According to GFN1-xTB (tight binding), fcc iridium (Fm-3m, no. 225) (under biaxial strain of -1.6% in the (111) plane) has a volume of 15.0 Å³/atom. In the lab, unstrained Ir (Fm-3m) shows a volume of 14.15 Å³/atom (diffraction).
At the PBEsol level, Al₄ScSb₂P₃ (P1, no. 1) shows a longitudinal speed of sound in a polycrystal of 5.299 km/s, a transverse speed of sound in a polycrystal of 2.566 km/s and an elastic Debye temperature of 296.2 K.
According to GW (G₀W₀@PBE), Rb2LiAsF6 (Fm-3m) has a computed smallest direct gap of 7.702 eV.
According to PBEsol, SnV3C2Ge2 (Pmm2) has a net magnetic moment of 0.15 μB/atom.
According to PBEsol, Al₂Hf₄CF (P-3m1, no. 164) has a bulk modulus of 122 GPa.
At the PBEsol level, ZnCuBa₂ (R3m, no. 160) (remark: without LO-TO splitting) shows a highest zone-center phonon frequency of 150 cm-1.
At the BEEF-vdW level, BiGa₂SbS₄ (P2, no. 3) shows a volume of 23.1 Å³/atom.
According to HISS, Rb3La3S3Te2Se (Cm) has a volume of 34.5 Å³/atom.
At the PBEsol level, InAl5As4Sb2 (P3m1) shows a lowest optical phonon at the zone centre (negative if imaginary) of 26.45 cm⁻¹.
According to r2SCAN+D3(BJ)-ATM, NbNa₇O₆ (R3, no. 146) has a lowest optical phonon at the zone centre (negative if imaginary) of 75.72 cm⁻¹, a mean electronic relative permittivity of 3.147, a long-wavelength refractive index (mean over directions) of 1.774 and a birefringence (extraordinary less ordinary index) of -0.026.
At the HSE06 level, InCaSeS (R3m, no. 160) shows a volume of 24.7 Å³/atom.
According to r²SCAN, WNb₃O₈ (Pm-3m, no. 221) (uniaxial strain ε = +2.4% along [111]) has a density of states within about 0.4 eV of the Fermi level of 1.085 states/eV per atom, an energy relative to the unstrained cell of 2.303 meV/atom and a uniaxial stress, positive in tension of 3.906 GPa.
At the PBEsol level, GaB₂N₂P (I-4m2, no. 119) (remark: doubtful) shows a static dielectric constant of 11.8.
At the PBEsol level, HfBaN₂ (I-42d, no. 122) shows an elastic constant C13 of 75.08 GPa, an elastic constant C33 of 80.25 GPa, an elastic constant C44 of 38.63 GPa, a Poisson's ratio (Hill average) of 0.346, a longitudinal speed of sound in a polycrystal of 4.118 km/s and a transverse speed of sound in a polycrystal of 1.998 km/s.
At the r2SCANh level, AuScS₂ (R3m, no. 160) shows a computed smallest direct gap of 2.342 eV.
At the r2SCAN+rVV10 level, Co₂YB₂ (I4/mmm, no. 139) shows a computed band gap of 0.00 eV.
According to PBEsol, chalcopyrite lithium aluminum telluride has a formation energy of -0.67 eV/atom.
According to MACE-MPA-0 (machine-learned potential), Sc₂N (P6₃mc, no. 186) has a lowest optical phonon at the zone centre (negative if imaginary) of 66.21 cm⁻¹.
According to LDA, AlKSe₂ (I-42d, no. 122) has a formation energy of -1.13 eV/atom.
According to r2SCAN0, GaInPSb (Pmm2, no. 25) has a computed band gap of 1.34 eV.
At the SevenNet-0 (machine-learned potential) level, NiCuAl2 (Cm) shows a shear modulus (Hill average) of 31.32 GPa, a Young's modulus (Hill average) of 87.25 GPa, a Poisson's ratio (Hill average) of 0.393, a longitudinal speed of sound in a polycrystal of 5.576 km/s, a transverse speed of sound in a polycrystal of 2.342 km/s and an elastic Debye temperature of 337.0 K.
According to rVV10, VCu₂S₄ (P-42m, no. 111) (under biaxial strain of +0.8% in the (001) plane) (remark: without LO-TO splitting) has a highest zone-center phonon frequency of 442 cm-1.
At the HSE06 level, LuInO3 (P21/m) shows a computed smallest direct gap of 3.778 eV.
At the HSEsol level, Nb₄Ta₃ (I4/mmm, no. 139) shows a bulk modulus of 200 GPa.